Calculated properties

Crystal & Space group & System & Method & Remark & Result & observed \\
\hline
Zr3SiO8 & P-43m, No. 215 & +3.6% strain along [110], no Poisson relaxation & r2SCAN & - & E_strain 14.86 meV atom⁻¹; longitudinal stress in uniaxial tension (+) or compression (−) 11.91 GPa & - \\
Ti2W2Cu & Cm, No. 8 & ε_[010] = +1%, uniaxial & PBEsol & - & a-axis lattice constant 9.546 Å; b-axis length 3.267 Å; c 6.752 Å; mass per unit volume 11.58 g/cm3; nearest-neighbor distance averaged over all atoms 2.652 Å; shortest bond length from Ti to its first coordination sphere 2.671 Å & - \\
Ba2ZrPbO6 & Fm-3m, No. 225 & - & MACE-MPA-0+D3(BJ) (machine-learned potential) & without LO-TO splitting & highest-frequency Γ mode without LO–TO splitting 730 1/cm & - \\
Sc2TaNbO8 & I-4, No. 82 & under biaxial strain of -1% in the (001) plane & PBEsol & - & theoretical electronic band gap 3.42 eV & - \\
K3GaSe3 & P21/c & -4.5% biaxial strain in the (010) plane, other dimensions held & PBE & - & theoretical smallest valence-to-conduction band gap at the same k-point 2.432 eV & - \\
VCrMo2N4 & P-3m1, No. 164 & under biaxial strain of -1.2% in the (0001) plane & PBE & doubtful & theoretical electronic band gap 0.00 eV & - \\
LaYSc2O6 & Pm, No. 6 & under 4.5 GPa pressure & PBE & - & m_e* 1.09 m₀ & - \\
A15 V3Ga & Pm-3n & - & PBEsol & - & average volume per atom 13.2 A^3/atom & - \\
Ta2NbPAs2 & Pm, No. 6 & - & vdW-DF-cx & - & density of states within about 0.2 eV of the Fermi energy 0.419 states/eV per atom & - \\
GeSiO4 & C2 & - & LDA & - & theoretical electronic band gap 3.90 eV & - \\
In2PI & R3m, No. 160 & - & MACE-MPA-0+D3(BJ) (machine-learned potential) & - & average volume per atom 33.0 A^3/atom & - \\
ScMn6Sn4Ge2 & P6/mmm, No. 191 & - & PBE & - & density of states within about 0.4 eV of the Fermi energy 0.553 states/eV per atom; spin polarization around the Fermi energy -10.64 %; maximum local spin moment 2.139 Bohr magnetons & - \\
MoWO6 & P4mm & +2.4% biaxial strain in the (110) plane & CHGNet 0.3.0 (machine-learned potential) & - & mean biaxial stress (tension positive) 7.580 GPa & - \\
zinc-blende ZnTe & - & - & AM05 & - & average volume per atom 28.2 A^3/atom & volume = 28.08 Å³/atom (diffraction) \\
GeSi5 & C2/m, No. 12 & under biaxial strain of +2.4% in the (100) plane & PET-OMat-S (machine-learned potential) & - & average volume per atom 21.6 A^3/atom & - \\
cubic perovskite barium stannate & - & - & PBE & - & bulk elastic modulus 133 GPa & bulk modulus = 178 GPa (cubic perovskite, powder, high-pressure x-ray diffraction) \\